C6H8F12N4Ta2 (P21/c): theory against experiment

### Volume
| source | value | notes |
|---|---|---|
| r2SCAN+rVV10 | 10.9 Å³/atom | calculated |
| expt. | 11.67 Å³/atom | 223 K, diffraction |